GFN1-xTB (tight binding) predicts that SnPbSi₄Ge₆ (space group Cm) has a mean atomic volume of 25.0 Å³/atom.
PET-OMat-S (machine-learned potential) predicts that In₂ScAlN₄ (space group Cm) has a mean atomic volume of 14.2 Å³/atom.
PET-MAD-S 1.6 (machine-learned potential) predicts that InGaP₂ (space group Cm) has a mean atomic volume of 22.9 Å³/atom.
PET-OMat-S (machine-learned potential) predicts that ScGaAl2N4 (space group P2/m) has a mean atomic volume of 9.6 Å³/atom.
GGA-PBE predicts that Mg₄CdO₅ (space group R3̄m) has a mean atomic volume of 10.4 Å³/atom.
r²SCAN+rVV10+SOC gives Zr₁₀CuAuSn₆ (space group P3̄1m) a mean atomic volume of 21.2 Å³/atom.
optB88-vdW gives Na (space group Im3̄m) a mean atomic volume of 35.7 Å³/atom. In experiments on Na (Im-3m), the volume is 37.71 Å³/atom (5 K, diffraction).
GGA-PBEsol gives YThN₂ (space group P4/mmm) a mean atomic volume of 15.7 Å³/atom.
GGA-PBE predicts that Mo3TlTe3 (space group P63/m) has a mean atomic volume of 27.1 Å³/atom. Measurements on Mo3TlTe3 (P63/m) find a volume of 25.20 Å³/atom (diffraction).
MACE-MPA-0 (machine-learned potential) predicts that InSc₂N₃ (space group Amm2) has a mean atomic volume of 13.9 Å³/atom.
GGA-PBE gives marcasite-type RuSb₂ a mean atomic volume of 21.8 Å³/atom. As measured, it has a volume of 21.05 Å³/atom (diffraction).
MACE-MPA-0 (machine-learned potential) predicts that In₂ScAlO₆ (space group R3) has a mean atomic volume of 11.6 Å³/atom.
PBE+D3 predicts that Ga₂Al₂PAs₃ (space group Amm2) has a mean atomic volume of 22.9 Å³/atom.
GGA-PBEsol predicts that Sc₃InGa₂N₆ (space group Cm) has a mean atomic volume of 10.8 Å³/atom.
GGA-PBE predicts that zinc-blende CdTe (space group F4̄3m) has a mean atomic volume of 36.4 Å³/atom. When it is measured, the volume is 34.01 Å³/atom (diffraction).
GGA-PBEsol predicts that ZrTiSi₂ (space group Pmn2₁) has a mean atomic volume of 15.9 Å³/atom.